Calculated properties

tetragonal MnBe$_{12}$ (space group I4/mmm, no. 139) was studied in DFT-PBE, where its density of states within about 0.4 eV of the Fermi level equals 0.177 states/eV per atom, its spin polarisation near the Fermi level equals -16.66 % and its largest spin moment on one atom equals 1.769 μB.
hexagonal SnBaS$_{3}$ (space group P6$_{3}$/mmc, no. 194) was studied in HSE06+D3(BJ), where its computed smallest direct gap equals 1.415 eV.
hexagonal SnAlCr$_{4}$C$_{2}$ (space group P$\bar{6}$m2, no. 187) (+1.2% isotropic strain within the (0001) plane) was studied in DFT-PBEsol, where its net magnetic moment equals 0.16 μB/atom.
α-Sn was studied in DFT-PBE, where its density of states within about 0.2 eV of the Fermi level equals 0.082 states/eV per atom, its shear modulus (Hill average) equals 20.75 GPa, its Young's modulus (Hill average) equals 51.75 GPa, its elastic constant C11 equals 53.99 GPa, its elastic constant C12 equals 24.18 GPa and its elastic constant C44 equals 25.89 GPa. Measurements on Sn (Fd-3m) find a C11 of 69 GPa (cubic, single crystal), a C12 of 29.3 GPa (gray tin) and a C44 of 36.2 GPa (inelastic neutron scattering). Measurements on Sn (I41/amd) find a Young's modulus of 50 GPa. Measurements on Sn (β, I41/amd) find a shear modulus of 18.4 GPa (293 K).
Hf3Ta3BC5 (space group Cm) (+1.6% biaxial strain in the (001) plane) was studied in PET-OMat-S (machine-learned potential), where its volume equals 12.3 Å³/atom.
Within DFT (r2SCAN), trigonal NiFe$_{5}$Te$_{6}$ (space group P$\bar{3}$m1, no. 164) is found to have a computed band gap of 0.00 eV.
trigonal Co$_{6}$MgSi$_{4}$Ge$_{2}$ (space group P3m1, no. 156) (-1% isotropic strain within the (0001) plane) was studied in DFT-PBEsol, where its volume equals 11.7 Å³/atom.
tetragonal ordered LiTa$_{0.5}$Nb$_{0.5}$O$_{3}$ (space group P4/m, no. 83) was studied in hybrid DFT (HSE06), where its computed band gap equals 3.34 eV.
tetragonal MnKAs (space group P4/nmm, no. 129) was studied in DFT (r2SCAN) (remark: doubtful: it includes the strain energy of another functional's geometry), where its formation energy equals -0.67 eV/atom.
Within PET-MAD-S 1.6+D3(BJ) (machine-learned potential), Rb2SrSnIBr5 (space group Pmmm) is found to have a volume of 41.5 Å³/atom.
tetragonal ordered Na$_{0.5}$Cs$_{0.5}$Cl$_{0.5}$I$_{0.5}$ (space group P4/mmm, no. 123) was studied in LDA+U, where its computed band gap equals 3.16 eV.
Within DFT (r2SCAN), cubic NbN (space group Fm$\bar{3}$m, no. 225) is found to have a volume of 10.7 Å³/atom. In experiments on it, the volume is 10.50 Å³/atom (diffraction).
rutile GeO2 (space group P42/mnm) (+2% biaxial strain in the (100) plane) was studied in DFT-PBE, where its volume equals 9.9 Å³/atom. Measurements on unstrained GeO2 (P42/mnm) find a volume of 9.23 Å³/atom (diffraction).
Within DFT-PBEsol, tetragonal Ta$_{2}$Bi$_{2}$SrO$_{9}$ (under 4 GPa) is found to have a hole mass (harmonic mean over directions) of 1.446 m_e.
Within hybrid DFT (HSE06), NdC3O6H3 (space group No. 160) is found to have a net magnetic moment of 0.23 μB/atom.
Within RPBE, orthorhombic InSc$_{2}$N$_{3}$ (space group Immm, no. 71) (+1.2% isotropic strain within the (001) plane) is found to have an energy relative to the unstrained cell of 4.147 meV/atom and a mean in-plane stress, positive in tension of 4.420 GPa.